DFT results

Compound; Symmetry; Case; Method; Average volume per atom [Å^3/atom]; measured
hexagonal InScO3; P63/mmc; -; MACE-MPA-0+D3(BJ) (machine-learned potential); 12.9; -
Mg2VO4; Fd-3m; no spin; r2SCAN; 10.3; -
orthorhombic LuYGa2O6; Imm2; -; r2SCAN; 10.9; -
NaCl-type lanthanum phosphide; -; +2.4% (001) biaxial strain; PET-OMat-S (machine-learned potential); 28.8; unstrained LaP (Fm-3m): volume = 27.34 Å³/atom (diffraction)
ScZr3Si4; Imm2; +2% biaxial strain in the (001) plane; PBE; 18.3; -
orthorhombic PdPt; Imma; -; MACE-MPA-0 (machine-learned potential); 15.4; -
trigonal Cd3HgTe4; P3m1; +1% (0001) biaxial strain; PBEsol; 34.8; -
rhombohedral Ti2CN; R-3m; ε_[1-100] = +2.4%, uniaxial; PET-OMat-S (machine-learned potential); 10.0; -